Within HSE06, alpha-bismuth sesquioxide (space group No. 14) is found to have a calculated band gap of 3.20 eV. Experiment gives Bi2O3 (P21/c) an optical gap of 2.79 eV (at an unstated temperature, by diffuse reflectance, on a powder of microrods).
Within PBEsol+D3, orthorhombic Al1 As2 B2 P1 (space group No. 44) (at 10 GPa) is found to have a calculated band gap of 0.32 eV.
Within GW (G0W0 from r²SCAN), trigonal Ge1 Si4 Sn1 (space group No. 156) (at 2 GPa) is found to have a calculated band gap of 0.67 eV.
orthorhombic Al1 Co1 Ru1 (space group No. 63) was studied in optB88-vdW, where its calculated band gap equals 0.00 eV.
Within PBEsol, LaBiO2Se (space group P21/m) is found to have a calculated band gap of 2.24 eV.
trigonal Al2 Ba3 (space group No. 164) was studied in AM05, where its calculated band gap equals 0.00 eV.
monoclinic As3 Cs2 P1 Rb2 Zn4 (space group No. 8) was studied in HLE16, where its calculated band gap equals 1.18 eV.
Within AK13, monoclinic Au1 Cs1 K1 P1 (space group No. 11) is found to have a calculated band gap of 1.74 eV.
Within HSE06, tetragonal Ga1 La3 Zn2 (space group No. 123) (+1.5% biaxial strain in the (100) plane, other dimensions held) is found to have a calculated band gap of 0.00 eV.
Within HSE03, CdIn2S4 (space group P-42m) is found to have a calculated band gap of 2.24 eV. Measurements on CdIn2S4 (Fd-3m) find a band gap of 2.35 eV (single crystal, room-temperature optical absorption).
Within evGW0@r²SCAN, trigonal As1 Br6 Mg1 Rb1 (space group No. 149) is found to have a calculated band gap of 5.25 eV.
Within optB88-vdW, MoGeSi (space group C2/c) is found to have a calculated band gap of 0.00 eV.
tetragonal Ge1 Sb1 Zr1 (space group No. 129) (+2% uniaxial strain along [001]) was studied in HSE06, where its calculated band gap equals 0.00 eV.
Within r2SCAN, monoclinic Hf1 Se1 Te1 (space group No. 12) (+1.5% biaxial strain in the (100) plane) is found to have a calculated band gap of 0.32 eV.
tetragonal Ag1 Ba1 Rb1 Se4 V1 (space group No. 82) was studied in r²SCAN+rVV10, where its calculated band gap equals 0.00 eV.
cubic Cu7 Si1 (space group No. 225) was studied in PBEsol+D3(BJ), where its calculated band gap equals 0.00 eV.
Within optPBE-vdW, hexagonal Cu3 Zn1 (space group No. 194) is found to have a calculated band gap of 0.00 eV.
ilmenite lithium metaniobate was studied in HSE06, where its calculated band gap equals 5.61 eV. In the lab, LiNbO3 (trigonal, R3c) shows a band gap of 4.0 eV.
Within B1WC, SnO2 (space group Cc) is found to have a calculated band gap of 3.86 eV. Measurements on SnO2 (phase not stated) find a band gap of 3.5 eV (approximate value, undoped n-type).
Within DD-r²SCANH+SOC, tetragonal Mo1 S6 W1 (space group No. 103) is found to have a calculated band gap of 1.75 eV.
orthorhombic Bi1 Na3 Se4 (space group No. 65) was studied in PBEsol, where its calculated band gap equals 0.00 eV.
zinc-blende AlP (space group F-43m) was studied in r²SCANh, where its calculated band gap equals 2.40 eV. Measurements on AlP (F-43m) find a band gap of 2.45 eV (300 K, indirect).
tetragonal Ge3 Sn1 (space group No. 122) was studied in v2-sregTM, where its calculated band gap equals 0.00 eV.
double perovskite Ba2MgMoO6 was studied in DD-r²SCANH, where its calculated band gap equals 4.20 eV. Experiment gives Ba2MgMoO6 (Fm-3m) a band gap of 2.7 eV (powder, diffuse reflectance).
tetragonal Al2 Ni1 Rh1 (space group No. 119) was studied in HSEsol, where its calculated band gap equals 0.00 eV.
CdHgZn2Se4 (space group P3m1) was studied in B3LYP, where its calculated band gap equals 1.28 eV.
Within HSE06+D3(BJ), tetragonal Bi1 Mo1 Sb1 (space group No. 139) (at 4 GPa) is found to have a calculated band gap of 0.00 eV.
Within HSE06, trigonal Nb2 S1 Se7 W2 (space group No. 156) is found to have a calculated band gap of 0.00 eV.
tetragonal calcium nickel nitride (CaNiN) (space group No. 131) was studied in HSE06, where its calculated band gap equals 0.00 eV.
Within GW (G0W0 from PBE), CsHO (space group Cmc21) (-3% biaxial strain in the (001) plane) is found to have a calculated band gap of 6.09 eV.
Within HSE06, tetragonal K1 Rb3 Se2 (space group No. 115) is found to have a calculated band gap of 2.69 eV.
tetragonal Fe5 Li1 (space group No. 123) was studied in HSEsol, where its calculated band gap equals 0.00 eV.